Simulation summary

1. beta-lithium phosphate, sodium substitutional on lithium (NaLi) (site 1 of 2), on 1 of 12 sublattice sites: PBEsol calculated largest eigenvalue gap in the neighborhood of the Fermi level 5.571 eV, calculated energy gap between occupied and unoccupied states 5.571 eV [experiment: undoped Li3PO4 (Pnma): optical gap = 8.37 eV (single crystal, 78 K, optical absorption edge at K = 100 cm-1)]
2. zinc-blende beryllium selenide [F-43m, no. 216]: optB86b-vdW calculated largest eigenvalue gap in the neighborhood of the Fermi level 2.626 eV, calculated energy gap between occupied and unoccupied states 2.626 eV [experiment: band gap = 4.3 eV (adamantine, 300 K)]
3. ordered Si0.5Ge0.5 [R-3m, no. 166], neutral interstitial silicon (Si_i), 64-atom supercell: r2SCAN calculated largest eigenvalue gap in the neighborhood of the Fermi level 0.474 eV, calculated energy gap between occupied and unoccupied states 0.000 eV [experiment: Si0.5Ge0.5 (alloy, amorphous): optical gap = 1.43 eV (film, hydrogenated a-Si,Ge:H, about 50 at.% Ge, magnetron sputtered, Tauc plot)]
4. ordered Mg2Sn0.5Si0.5O4 [F-43m, no. 216], cadmium substitutional on magnesium (CdMg), on 1 of 8 sublattice sites: PBE0@PBE calculated largest eigenvalue gap in the neighborhood of the Fermi level 4.627 eV, calculated energy gap between occupied and unoccupied states 4.627 eV